Task: estimate the rev-vdW-DF2 result for Pb3SSe2 (space group C2/c) (remark: doubtful: it includes the strain energy of another functional's geometry).
Answer: formation enthalpy -0.60 eV atom⁻¹

Q: What does PBEsol give for RbKBi2F8 (space group C2/m)?
A: The static k value is 34.6.

Task: estimate the r2SCAN+rVV10 result for NiRh3Ca2 (space group R-3m) (-2% uniaxial strain along [1-100]).
Answer: DOS within ~0.2 eV of E_F 0.809 states/eV per atom, strain energy E_s 3.387 meV per atom and uniaxial stress (tension positive) -3.243 GPa

Task: estimate the r2SCAN result for BiLi4K2Sb (space group Pmm2) (-1.5% uniaxial strain along [001]).
Answer: average volume per atom 28.1 A^3/atom

Q: What does PBEsol give for Cu2Cd3Zr3 (space group P-62m)?
A: The DOS within ~0.2 eV of E_F is 0.868 states/eV per atom, the G_H is 25.58 GPa, the Hill-averaged Young's modulus is 71.00 GPa, the C11 is 140.4 GPa, the C12 is 98.66 GPa and the C13 is 93.44 GPa.

Q: What does LDA give for CuPtY2 (space group Amm2)?
A: The DOS within ~0.2 eV of E_F is 0.626 states/eV per atom and the avg. Fermi velocity v_F is 4.154 10⁵ m/s.

Q: What does HSE06 give for AgLaK2I6 (space group P-3m1)?
A: The calculated band-gap energy is 3.58 eV.

Q: What does HSE06 give for LiLaTe2 (space group P3m1)?
A: The formation enthalpy is -1.58 eV atom⁻¹.

Q: What does HSE03 give for Pt4LaCa (space group F-43m)?
A: The DOS within ~0.2 eV of E_F is 0.681 states/eV per atom.

Task: estimate the PET-MAD-S 1.6 (machine-learned potential) result for Mg4InNbO8 (space group F-43m).
Answer: lowest zone-center optical phonon frequency (negative if imaginary) 132.2 cm⁻¹, κ_l,avg (300 K) 10.04 W m-1 K-1 and average lattice thermal conductivity of the isotopically pure crystal at room temperature 10.07 W m-1 K-1

Q: What does r2SCAN-L give for Al3Ni2Rh (space group P4/mmm)?
A: The DOS within ~0.2 eV of E_F is 0.394 states/eV per atom.

Q: What does r2SCAN give for Si2Al3 (space group R-3m)?
A: The formation enthalpy is 0.26 eV atom⁻¹.

Q: What does LDA give for SiWCN (space group P3m1)?
A: The DOS within ~0.2 eV of E_F is 0.668 states/eV per atom and the avg. Fermi velocity v_F is 2.679 10⁵ m/s.

Q: What does PBEsol give for TaZr3CN3 (space group Amm2)?
A: The calculated band-gap energy is 0.00 eV.

Q: What does PBEsol give for Zn3HgSeTe3 (space group Amm2)?
A: The formation enthalpy is -0.35 eV atom⁻¹.

Q: What does PBEsol give for TiTa2Si2C5 (space group P3m1) (-1.5% biaxial strain in the (11-20) plane)?
A: The average volume per atom is 12.0 A^3/atom.

Q: What does LDA give for HfTi3CN3 (space group Pm-3m)?
A: The ν_H is 0.216, the polycrystalline longitudinal sound velocity is 8.666 km/s, the shear sound speed (polycrystalline) is 5.213 km/s and the Debye temperature Θ_D from the average sound velocity is 800.9 K.

Q: What does PBEsol give for Au5Ta (space group C2/m) (+3% biaxial strain in the (001) plane) (remark: without LO-TO splitting)?
A: The highest Γ-point phonon frequency is 153 cm⁻¹.

Task: estimate the PET-OMAD-S (machine-learned potential) result for TiRb2Br4Cl2 (space group I4/mmm).
Answer: average volume per atom 30.0 A^3/atom

Task: estimate the PET-OMat-S (machine-learned potential) result for Sr2MgSbAs (space group Cmc21).
Answer: K_0 36 GPa

Q: What does r2SCAN give for WHfGeSi3 (space group P4mm)?
A: The ρ_ph(300 K) in the ab plane is 15.55 micro-ohm cm, the c-axis electron-phonon resistivity at room temperature is 31.89 micro-ohm cm, the e-ph coupling constant is 0.423 and the electron mean free path at room temperature is 11.00 nm.

Q: What does SevenNet-l3i5 (machine-learned potential) give for BiLi3 (space group P63/mmc)?
A: The average volume per atom is 21.3 A^3/atom.

Task: estimate the r2SCAN result for Ni2CuPb (space group I4/mmm) (remark: without LO-TO splitting).
Answer: highest Γ-point phonon frequency 212 cm⁻¹

Task: estimate the r2SCAN result for SnSc2CaO6 (space group R3) (on the lattice of CaY2SnO6).
Answer: static k value 22.3

Q: What does MACE-MPA-0 (machine-learned potential) give for PbLaKSeTe2 (space group Cmcm) (remark: without LO-TO splitting)?
A: The highest Γ-point phonon frequency is 138 cm⁻¹.

Task: estimate the r2SCAN result for Cu4Au2Pt (space group I4/mmm).
Answer: average volume per atom 15.2 A^3/atom

Task: estimate the LDA result for Cd4ZnSe5 (space group I-4) (remark: doubtful: it includes the strain energy of another functional's geometry).
Answer: formation enthalpy -0.54 eV atom⁻¹

Task: estimate the PBEsol result for Al4Co6NbTa (space group I4/mmm) (-2.25% biaxial strain in the (001) plane, other dimensions held).
Answer: DOS within ~0.4 eV of E_F 0.521 states/eV per atom, strain energy E_s 19.44 meV per atom and average of the two in-plane principal stresses (tension taken as positive) -12.12 GPa

In the lab, RbICl2 (Pnma) shows a formation enthalpy of -491.3 kJ/mol (powder, reaction calorimetry with aqueous silver nitrate).
Task: estimate the PET-OMat-S (machine-learned potential) result for RbICl2 (space group P63/mmc).
Answer: formation enthalpy -1.30 eV atom⁻¹

Task: estimate the r2SCANh result for LiSe2 (space group P21/c).
Answer: calculated band-gap energy 0.96 eV

Q: What does PBEsol give for Zn5Hg2MgSe8 (space group P3m1)?
A: The calculated minimum direct band gap is 0.147 eV.

Q: What does WC give for Cd2ZnS3 (space group Cmc21) (remark: doubtful: it includes the strain energy of another functional's geometry)?
A: The formation enthalpy is -0.68 eV atom⁻¹.